We ran DFT (r2SCAN) on cubic perovskite BaRuO3 (space group Pm-3m) and found that its magnetic moment per atom is 0.46 μ_B/atom. In the lab, it shows a saturation moment per atom of 0.16 μB (3C cubic perovskite). When Sr$_{3}$CrTaO$_{7}$ (space group I4mm, tetragonal) is calculated with PBE+U, the magnetic moment per atom is 0.00 μ_B/atom. We ran DFT (PBE) on SrCaMn$_{2}$Bi$_{4}$ (space group P4mm, tetragonal) (+1.2% [100] uniaxial strain) (remark: not the ground state) and found that its magnetic moment per atom is 0.99 μ_B/atom. When H$_{2}$CoO$_{2}$ (space group C2/m, monoclinic) is calculated with LDA+U, the magnetic moment per atom is 0.00 μ_B/atom. We ran PBE+U on Eu$_{3}$Ir$_{4}$Ge$_{4}$ (space group I-43m, cubic) and found that its magnetic moment per atom is 1.93 μ_B/atom. We ran DFT (PBE) on MgCo$_{6}$Ga$_{6}$ (space group P6/mmm, hexagonal) and found that its magnetic moment per atom is 0.00 μ_B/atom. When AgMnNiF$_{6}$ (space group P4$_{2}$nm, tetragonal) is calculated with DFT (r2SCAN), the magnetic moment per atom is 0.67 μ_B/atom. We ran PW91 on CsCl-type TiAu and found that its magnetic moment per atom is 0.52 μ_B/atom. We ran DFT (PBE) on HfNiP (space group Pnma, orthorhombic) and found that its magnetic moment per atom is 0.00 μ_B/atom. We ran DFT (PBEsol) on MnFePtPd (space group P4mm) and found that its magnetic moment per atom is 0.00 μ_B/atom. We ran DFT (LDA) on YMn2GeC (space group Cmcm) (FM) and found that its magnetic moment per atom is 0.44 μ_B/atom. When MnVN$_{2}$Br$_{2}$ (space group P-6m2, hexagonal) (biaxially strained by +1.5% in the (0001) plane) is calculated with DFT (r2SCAN), the magnetic moment per atom is 0.99 μ_B/atom. We ran AM05 on PdCoGeSi (space group P4mm, tetragonal) and found that its magnetic moment per atom is 0.02 μ_B/atom. We ran DFT (PBEsol) on Cu$_{2}$ZnSnO$_{4}$ (space group P-3m1, trigonal) (ε$_{biax}$ = +2.25% in the (0001) plane, all other strains zero) (remark: doubtful) and found that its magnetic moment per atom is 0.07 μ_B/atom. We ran DFT (PBEsol) on ζ-Mn2N (space group Pbcn) (+1.2% uniaxial strain along [001]) and found that its magnetic moment per atom is 1.36 μ_B/atom. When Ba$_{2}$RuPbO$_{6}$ (space group P4/mmm, tetragonal) (+1.2% [100] uniaxial strain) is calculated with DFT (PBE), the magnetic moment per atom is 0.28 μ_B/atom. When Ni (nickel) is calculated with DFT (r2SCAN), the magnetic moment per atom is 0.73 μ_B/atom. Experiment gives it a saturation moment per atom of 0.606 μB (fcc, 0 K). When manganese tungstate (MnWO4) (space group Cmmm) (FM) is calculated with WC, the magnetic moment per atom is 0.68 μ_B/atom. We ran DFT (PBE) on Pb2MnHgO4 (space group P4/mmm) (at 5 GPa) and found that its magnetic moment per atom is 0.00 μ_B/atom. We ran PBE+U on CsCoTiF7 (space group Cmcm) and found that its magnetic moment per atom is 0.30 μ_B/atom. We ran DFT (PBE) on Mn$_{6}$AlBSb (space group P-6, hexagonal) (spins antiparallel between neighbouring (0001) planes) and found that its magnetic moment per atom is 0.78 μ_B/atom. When CrPbO4 (space group Cmmm) is calculated with BLYP, the magnetic moment per atom is 0.33 μ_B/atom. When Ca$_{5}$Mg$_{4}$Co$_{2}$ (space group Pbam, orthorhombic) is calculated with DFT (PBE), the magnetic moment per atom is 0.00 μ_B/atom. When TiBiFe2O6 (space group R3) (P = 12 GPa) is calculated with DFT (PBE), the magnetic moment per atom is 0.00 μ_B/atom. We ran DFT (PBE) on LiFeS$_{2}$O$_{8}$ (space group C2/m, monoclinic) (at a pressure of 6 GPa) and found that its magnetic moment per atom is 0.42 μ_B/atom. We ran DFT (LDA) on WCo$_{2}$ (space group P-3m1, trigonal) (lattice parameters set to WMo$_{2}$ values) and found that its magnetic moment per atom is 0.56 μ_B/atom. When Ru5Co (space group P-3m1) (+3% biaxial strain in the (0001) plane) is calculated with WC, the magnetic moment per atom is 0.19 μ_B/atom. When Sr$_{2}$VNbO$_{6}$ (space group P4/mmm, tetragonal) is calculated with LAK, the magnetic moment per atom is 0.20 μ_B/atom. When Li$_{3}$CrP$_{2}$O$_{8}$ (space group C2/m, monoclinic) is calculated with DFT (r2SCAN), the magnetic moment per atom is 0.21 μ_B/atom. We ran mBJ on SrCu$_{2}$B$_{2}$O$_{6}$ (space group I4/mcm, tetragonal) (biaxially strained by +2% in the (100) plane) (remark: not the ground state; doubtful) and found that its magnetic moment per atom is 0.18 μ_B/atom. When ZnFeCr$_{4}$S$_{8}$ (space group F-43m, cubic) is calculated with HSE03 (remark: not the ground state), the magnetic moment per atom is 1.14 μ_B/atom. When wüstite (iron(II) oxide) is calculated with DFT (LDA), the magnetic moment per atom is 1.98 μ_B/atom.